Computed values

In the lab, CuAs2O4 (P42/mbc) shows a volume of 14.69 Å³/atom (diffraction). With BEEF-vdW, we obtain for CuAs2O4 [P4_2/mbc, tetragonal] a volume of 17 Å³/atom.
With SCAN, we obtain for C14 Os2Y [P6_3/mmc, hexagonal] a volume of 17 Å³/atom.
With rev-vdW-DF2, we obtain for D023 Al3Hf [I4/mmm, tetragonal] a volume of 17 Å³/atom.
Experimentally, Al2MgO4 (Fd-3m) has a volume of 9.87 Å³/atom (diffraction). Calculations on Al2MgO4 spinel with PET-OMat (a learned potential that was trained on PBE), at its own relaxed structure and not DFT's yield a volume of 10 Å³/atom.
In the lab, InAgS2 (I-42d) shows a volume of 24.16 Å³/atom (diffraction). With r2SCAN, we obtain for chalcopyrite InAgS2 [I-42d, tetragonal] a volume of 25 Å³/atom.
With rVV10, we obtain for delta′-Al3Li a volume of 16 Å³/atom.
When CuMnO2 (C2/m) is measured, the volume is 11.38 Å³/atom (diffraction). With revTPSS, we obtain for CuMnO2 [C2/m] a volume of 11 Å³/atom.
With revTPSS, we obtain for Sr2Si5N8 [Pmn2_1, orthorhombic] a volume of 12 Å³/atom.
In experiments on AgPd(IO3)3 (P-1), the volume is 15.61 Å³/atom (173 K, diffraction). Calculations on AgPd(IO3)3 [P-1] with vdW-DF2 yield a volume of 17 Å³/atom.
Experiment gives Nd3Te4 (I-43d) a volume of 29.95 Å³/atom (diffraction). With revPBE+D3, we obtain for Nd3Te4 [I-43d, cubic] a volume of 29 Å³/atom.
As measured, AlCl3 (C2/m) has a volume of 22.09 Å³/atom (diffraction). Calculations on AlCl3 [C2/m, monoclinic] with BEEF-vdW yield a volume of 24 Å³/atom.
Experiment gives SmNaP2S6 (P21/c) a volume of 21.80 Å³/atom (diffraction). Calculations on SmNaP2S6 [P2_1/c, monoclinic] with rev-vdW-DF2 yield a volume of 22 Å³/atom.
When Pd3Hf (P63/mmc) is measured, the volume is 15.57 Å³/atom (diffraction). With r²SCAN-L, we obtain for D024 Pd3Hf a volume of 16 Å³/atom.
Experiment gives Zn2SiO4 (R-3) a volume of 12.42 Å³/atom (diffraction). Calculations on Zn2SiO4 [R-3] with LDA yield a volume of 12 Å³/atom.
Experiment gives PbCsCl3 (Pm-3m) a volume of 35.22 Å³/atom (diffraction). With PBE0, we obtain for cubic perovskite PbCsCl3 a volume of 37 Å³/atom.
Experiment gives AgZr2 (I4/mmm) a volume of 21.08 Å³/atom (diffraction). With rev-vdW-DF2, we obtain for AgZr2 [I4/mmm, tetragonal] a volume of 21 Å³/atom.